DFT results

According to HSE06+D3, HfTiS3Se (space group Pm) (+1.5% biaxial strain in the (100) plane) has a volume per atom of 22.3 Å^3/atom.
At the r2SCAN level, Zn3SSeTe (space group Imm2) (+1.5% uniaxial strain along [010]) shows a theoretical energy band gap of 1.58 eV.
According to LAK, AgF4Y (space group P4/mmm) has a strong-absorption onset (α = 10 μm⁻¹) of 6.133 eV, an optical reflectivity at a wavelength of 589 nm of 5.317 %, an optical constant n at 589 nm of 1.599, an extinction coefficient κ (λ = 589 nm) of 0.000, an optical constant n at 193 nm of 1.801 and an extinction coefficient κ (λ = 193 nm) of 0.262.
According to PET-MAD-S 1.6 (machine-learned potential), AuIn2 (space group Fm-3m) ((110) plane strained biaxially by +3%) has a volume per atom of 24.2 Å^3/atom. Experiment gives unstrained AuIn2 (Fm-3m) a volume of 22.91 Å³/atom (diffraction).
According to PBEsol, Ca2MnO2SSeZn (space group P3m1) has a theoretical energy band gap of 0.17 eV.
At the PBEsol level, In2Mg2O5 (space group P6_3/mmc) shows a Voigt–Reuss–Hill shear modulus of 44.18 GPa, a modulus of elasticity (Hill average) of 119.7 GPa, a C11 of 212.6 GPa, a C12 of 145.3 GPa and a C13 of 81.03 GPa.
At the PBEsol level, AuBa2Ir (space group R3m) shows a ΔE_f of -0.22 eV/atom.
According to PBEsol, HfIn2Nb3 (space group P1) ((001) plane strained biaxially by -3%) has a volume per atom of 18.5 Å^3/atom.
At the PET-OMat-S (machine-learned potential) level, Nb2Sb4Sn4TaV (space group I4mm) shows a Voigt–Reuss–Hill shear modulus of 58.10 GPa, a modulus of elasticity (Hill average) of 146.1 GPa, a C11 of 208.7 GPa, a C12 of 27.77 GPa, a C13 of 55.16 GPa and a C33 of 210.8 GPa.
According to LDA, LaS2Tl (space group R-3m) has a theoretical energy band gap of 1.64 eV.
At the CAM-B3LYP level, BaKP (space group F-43m) (remark: without LO-TO splitting) shows a maximum zone-center phonon frequency (no LO-TO splitting) of 176 1/cm.
At the vdW-DF-cx level, B2BaIr2 (space group I4/mmm) shows an average DOS within approximately ±0.2 eV of the Fermi level of 0.252 states/eV per atom.
At the PBEsol level, FePt2 (space group I4_1/amd) (in the ferromagnetic phase) shows a volume per atom of 14.0 Å^3/atom.
According to r2SCAN, Ba2HfSe4 (space group P21/m) (remark: doubtful) has a hole effective mass m_h* harmonically averaged over directions of 1.381 m_0.
According to r2SCAN, Cr2Nb6Sn (space group Imm2) ((001) plane strained biaxially by -3%) has a volume per atom of 16.4 Å^3/atom.
According to PBEsol, TiCoPtAl (space group F-43m) (+1.2% uniaxial strain along [001]) has a net magnetic moment μ of 0.39 μB/atom.
According to PBEsol, CoFe5Ni (space group R3m) (biaxially strained by +4.5% in the (10-10) plane, cell otherwise fixed) (remark: doubtful) has a mean NN distance of 2.452 angstrom, a d_min(Co–first shell) of 2.452 angstrom and a distance from cobalt to the furthest atom in its first coordination sphere of 2.554 angstrom.
According to r²SCAN+D3(BJ), Al3B5N8 (space group P-6m2) (under an applied pressure of 2 GPa) has a volume per atom of 10.8 Å^3/atom.
According to PET-OMat-S (machine-learned potential), CoFe4In2 (space group R-3m) (-1.5% uniaxial deformation along [0001]) has an E(ε) − E(0) of 1.899 meV atom⁻¹ and a uniaxial stress (tension positive) of -2.993 GPa.
At the GW (G0W0 from HSE06) level, BiGeSe3 (space group R-3) shows a theoretical energy band gap of 1.31 eV.
At the PBEsol level, Al3FeGa3Mg2 (space group P-62m) shows a volume per atom of 17.0 Å^3/atom.
At the PBEsol level, Hf3Nb3Pt2 (space group Pmm2) (same cell size and shape as Ta3Nb3Pt2) shows a Debye temperature derived from elastic moduli of 343.7 K.
According to PET-OMat-S (machine-learned potential), GaLiNiRh (space group F-43m) has a v_L (polycrystal) of 5.318 km/s, an aggregate shear-wave velocity V_S of 2.871 km/s and a Debye temperature derived from elastic moduli of 412.8 K.
At the PBEsol level, Hf6CN5 (space group C2/m) shows a d_min(Hf–first shell) of 2.226 angstrom and a distance from hafnium to the furthest atom in its first coordination sphere of 2.284 angstrom.
According to SCAN+rVV10, Co2FeTa2 (space group Immm) has an average DOS within approximately ±0.2 eV of the Fermi level of 0.955 states/eV per atom, a DOS spin polarization near E_F of -14.49 % and a largest local magnetic moment (spin contribution) of 2.497 μ_B.
According to r2SCAN, Mo3Co3Cu (space group R3m) has a net magnetic moment μ of 0.67 μB/atom.
At the PBEsol level, Ca2GaNaO4 (space group I-42m) (remark: without LO-TO splitting) shows a maximum zone-center phonon frequency (no LO-TO splitting) of 603 1/cm.
According to HSE06, CSnZr6 (space group R-3) has a ΔE_f of -0.45 eV/atom.
According to DD-RSH-CAM, BaNaSbZn (space group F-43m) (same cell size and shape as NaBaHgSb) has a theoretical energy band gap of 0.97 eV.
According to PBEsol, La5Sn3 (space group P6_3/mcm) has a volume per atom of 32.8 Å^3/atom.
According to PET-MAD-S 1.6 (machine-learned potential), Cu2GeSSe2 (space group Cmc21) has a ΔE_f of -0.32 eV/atom.
At the r2SCAN level, In4Ni3Sn (space group P4mm) (remark: doubtful) shows an average DOS within approximately ±0.2 eV of the Fermi level of 0.420 states/eV per atom.